Simulation summary

Formula & Symmetry & Case & Theory & Remark & Result & expt. \\
\hline
InAlY$_2$O$_6$ & Cm, monoclinic & - & hybrid DFT (HSE06) & - & theoretical lowest direct bandgap 4.381 eV & - \\
tetragonal SiS$_2$ & - & -0.8% biaxial strain in the (110) plane & hybrid DFT (HSE06) & - & theoretical lowest direct bandgap 4.303 eV & - \\
In$_2$PSb & Cm, monoclinic & - & GW (G0W0 from HSE06) & - & theoretical lowest direct bandgap 0.578 eV & - \\
Hg$_2$Mg$_2$Se$_3$Te & R3m, rhombohedral & +1% biaxial strain in the (11-20) plane & hybrid DFT (HSE06) & - & theoretical lowest direct bandgap 0.756 eV; strain energy 1.375 meV atom⁻¹; mean in-plane normal stress in the tension-positive convention 0.747 GPa & - \\
NbYO$_4$ & P2/c, monoclinic & -1.2% uniaxial strain along [100] & revTPSS & - & theoretical lowest direct bandgap 3.946 eV & unstrained NbYO4 (monoclinic fergusonite, C2/c): band gap = 4.55 eV (powder, UV-vis diffuse reflectance) \\
CdFr$_2$Te$_2$ & Ibam, orthorhombic & - & TPSSh & - & theoretical lowest direct bandgap 2.494 eV & - \\
AuY$_2$LiO$_2$Te$_2$ & P$\bar{4}$m2, tetragonal & - & evGW0@r²SCAN & - & theoretical lowest direct bandgap 2.280 eV & - \\
SnCs$_2$Cl$_4$Br$_2$ & C2/m, monoclinic & - & DD-RSH-CAM+SOC & - & theoretical lowest direct bandgap 5.056 eV & - \\
In4GaAsSb4 & Imm2 & -2.4% biaxial strain in the (001) plane & hybrid DFT (HSE06) & - & theoretical lowest direct bandgap 0.230 eV & - \\
CdMgS$_2$ & R3m, rhombohedral & at 3 GPa & HSE12 & - & theoretical lowest direct bandgap 3.435 eV & - \\
K$_5$PS & P4/mmm, tetragonal & - & SOGGA & - & theoretical lowest direct bandgap 0.650 eV & - \\
Al$_2$GaInO$_6$ & R3m, rhombohedral & - & GW (G0W0 from r²SCAN) & - & theoretical lowest direct bandgap 4.600 eV & - \\
AlKSi & P6$_3$/mmc, hexagonal & - & M05-2X & - & theoretical lowest direct bandgap 2.893 eV & - \\
K$_{3}$RbBr$_{4}$ & Cmmm, #65 & - & hybrid DFT (HSE06) & - & theoretical lowest direct bandgap 5.418 eV & - \\
NbYS$_4$ & C2/c, monoclinic & - & DFT (r2SCAN) & - & theoretical lowest direct bandgap 0.750 eV & - \\
Pb4SSeTe2 & P3m1, no. 156 & same cell size and shape as Hg4SSeTe2 & DFT (PBEsol) & doubtful: the gap is so narrow that the bands may be crossed or inverted & theoretical lowest direct bandgap 0.077 eV & - \\